Simulation summary

At the r²SCAN level, monoclinic F6Na3Zn [P21/c] shows a magnetization of 0.096 T.
According to r2SCAN+U shifted to the HSE06 gap, orthorhombic CrGaO4Zn [Imma] has a refractive index along the a axis at 589 nm of 2.00, a nb(589 nm) of 2.03 and a refractive index for 589 nm light polarised parallel to the c-axis of 2.02.
According to r²SCAN, La2Ni2GeSi [P-6m2] has a shortest Ni–Ge distance of 2.36 angstrom, a shortest Ni–Si distance of 2.36 angstrom and a shortest La–Si distance of 3.19 angstrom.
At the r²SCAN level, tetragonal Al4GeNi15 [P4/mmm] shows an average Ni Bader charge of -0.56 e, an average Al Bader charge of 2.05 e and an average Ge Bader charge of 0.22 e.
At the r2SCAN+rVV10 level, trigonal B2O6Pb2Sr [P-3] shows an electric field gradient Vzz at Sr of -6.39 ×10²¹ V/m², a quadrupole asymmetry parameter for strontium of 0.00, a Sr NQCC (absolute value) of 47.2 MHz, a highest NQR transition frequency for Sr of 7.86 MHz, an electric field gradient Vzz at Pb of -34.9 ×10²¹ V/m² and a quadrupole asymmetry parameter for lead of 0.00.
At the r²SCAN level, orthorhombic La4Pt2Ru [Pbam] shows a DOS at EF of 0.60 per eV per atom.
According to r2SCAN+rVV10, rhombohedral AsP2Sb [R3m] has an ωp of 2.34 eV, a Fermi-surface rms average of vF of 5.77 ×10⁵ m/s, a ρ·λ of 55.0 ×10⁻¹⁶ Ω m², a lowest Drude plasma frequency of 1.92 eV, a max. plasma freq. of 2.53 eV and a ρλ product along the best axis of 49.6 ×10⁻¹⁶ Ω m².
According to r2SCAN+U, BaNd2NiO5 [Immm] has an electron effective mass of 0.91 m0.
At the r²SCAN level, trigonal InLaO6Te [P-31c] shows a hole effective mass mh* in the (001) plane of 6.8 m0 and a hole mass parallel to the c-axis of 3.3 m0.
At the r²SCAN level, trigonal AlCuF6Na [P-31c] shows a shortest Al–F distance of 1.81 angstrom, a shortest Cu–F distance of 2.02 angstrom and a shortest Na–F distance of 2.32 angstrom.
At the r²SCAN level, monoclinic Al2NbV2 [C2/m] shows a mean atomic volume of 15 Å³/atom.
According to r²SCAN, monoclinic IrO4Pd [P2/m] has a rigidity modulus of 94.0 GPa, an elastic modulus of 244 GPa, a Poisson's ratio ν of 0.30, a theoretical density of 9.41 g cm⁻³, a bulk modulus −V(∂P/∂V) of 197 GPa and a universal anisotropic index of 1.7.
According to r²SCAN, tetragonal CrMo5W4 [P4/mmm] has a 5d orbital population per W atom (occupied states) of 4.8, a band center ε_5d − EF of occupied W states of -3.13 eV, a 4d orbital population per Mo atom (occupied states) of 5.2, a band center ε_4d − EF of occupied Mo states of -3.05 eV, a 3d orbital population per Cr atom (occupied states) of 5.1 and a band center ε_3d − EF of occupied Cr states of -2.21 eV.
At the r²SCAN level, hexagonal CuLuSn [P63mc] shows a volume-specific absorption cross-section σ_abs/V of a small sphere in H₂O (400–700 nm) of 12 μm²/μm³ and a volume-specific absorption cross-section σ_abs/V of a small sphere in H₂O (700–1350 nm) of 2.6 μm²/μm³.
At the r2SCAN+U level, Li2UPuF8 [I-4] shows a 6d orbital population per U atom (occupied states) of 0.9, a DOS-weighted average of E − E_VBM over occupied U 6d states of -7.63 eV, a 5f orbital population per U atom (occupied states) of 3.2, a DOS-weighted average of E − E_VBM over occupied U 5f states of -0.07 eV, a 6d orbital population per Pu atom (occupied states) of 0.9 and a DOS-weighted average of E − E_VBM over occupied Pu 6d states of -7.64 eV.
At the r²SCAN level, orthorhombic CoNi2 [Pnma] shows an elastic tensor component C11 of 396 GPa, an elastic tensor component C12 of 187 GPa, an elastic tensor component C13 of 89.2 GPa, an elastic tensor component C22 of 286 GPa, an elastic tensor component C23 of 191 GPa and an elastic tensor component C33 of 387 GPa.
At the r²SCAN level, monoclinic CrV2W2 [C2/m] shows a ρλ figure of merit along the worst transport axis of 11.2 ×10⁻¹⁶ Ω m².
According to r²SCAN, tetragonal Ge2ZnZr [P4/nmm] has a 4d orbital population per Zr atom (occupied states) of 3.3, a band center ε_4d − EF of occupied Zr states of -2.85 eV, a 3d orbital population per Zn atom (occupied states) of 9.9, a band center ε_3d − EF of occupied Zn states of -8.35 eV, a 4s orbital population per Ge atom (occupied states) of 1.4 and a band center ε_4s − EF of occupied Ge states of -9.12 eV.
According to r²SCAN, W3Mo3Al2 [R32] has a N(EF) with SOC of 0.44 per eV per atom.
At the r²SCAN level, orthorhombic BiCa6In5 [Cmmm] shows a real part of the dielectric function at 633 nm of -9.0 and an ε″(633 nm) of 12.
At the HSE level, monoclinic C6H8ClN3O2 [P21/c] shows a calculated lowest direct bandgap of 3.38 eV and a calculated Eg^SOC of 3.36 eV.
At the r2SCAN+U level, MnSO4 [P-1] shows a mean atomic volume of 13 Å³/atom. As measured, MnSO4 (Cmcm) has a volume of 12.09 Å³/atom (diffraction).
According to r²SCAN, monoclinic HfPd4Sc [C2/m] has an ωp of 4.04 eV, a Fermi-surface rms average of vF of 4.23 ×10⁵ m/s, a ρ·λ of 13.9 ×10⁻¹⁶ Ω m², a lowest Drude plasma frequency of 3.85 eV, a max. plasma freq. of 4.13 eV and a ρλ product along the best axis of 12.2 ×10⁻¹⁶ Ω m².
At the r²SCAN level, orthorhombic Ir6Y5Zr [Cmmm] (remark: metallic, and in good metals electrons carry most of the heat) shows a K/G of 3.70, a compressional wave velocity of 4.10 km s⁻¹, a transverse sound velocity of 1.83 km s⁻¹, an average speed of sound of 2.06 km s⁻¹, a characteristic Debye temperature Θ of 227 K and a glass limit of κ_lat of 0.59 W/mK.